DFT results

| crystal | space group | case | functional | result | measured |
|---|---|---|---|---|---|
| SnGe₂N₄ | P2₁/m, monoclinic | (100) plane strained biaxially by -1.5% | r2SCAN | calculated energy gap 1.67 eV | - |
| aktashite (Cu₆Hg₃As₄S₁₂) | - | under uniaxial strain of +1% in the [0001] direction | PET-MAD-S 1.6 (machine-learned potential) | atomic volume 20.6 Å³/atom | unstrained Cu6Hg3As4S12 (R3): volume = 20.31 Å³/atom (diffraction) |